{"compound": "orthorhombic KNbB₂O₆", "space_group": "Pmn2₁", "method": "HSE06", "mean atomic volume [Å^3/atom]": 13.8}
{"compound": "orthorhombic KMgCl₃", "method": "r2SCAN", "mean atomic volume [Å^3/atom]": 24.1}
{"compound": "cubic Ti₃In", "space_group": "Pm3̄m", "method": "r2SCAN", "mean atomic volume [Å^3/atom]": 18.7}
{"compound": "orthorhombic KGaO₂", "space_group": "P2₁2₁2₁", "method": "r2SCAN", "mean atomic volume [Å^3/atom]": 15.0, "expt.": "KGaO2 (Pbca): volume 15.07 Å³/atom (diffraction)"}
{"compound": "beta-pyrochlore CsOs₂O₆", "method": "r2SCAN", "mean atomic volume [Å^3/atom]": 14.6}
{"compound": "rock-salt LaSe", "space_group": "Fm-3m", "method": "r2SCAN", "mean atomic volume [Å^3/atom]": 28.5, "expt.": "volume 27.82 Å³/atom (diffraction)"}
{"compound": "orthorhombic Sr₂Fe₂O₅", "space_group": "Pmc2₁", "method": "r2SCAN", "mean atomic volume [Å^3/atom]": 13.5, "expt.": "Sr2Fe2O5 (Ima2): volume 13.57 Å³/atom (diffraction)"}
{"compound": "MgAlSbSe", "space_group": "Pmn21", "method": "r2SCAN+rVV10", "mean atomic volume [Å^3/atom]": 27.8}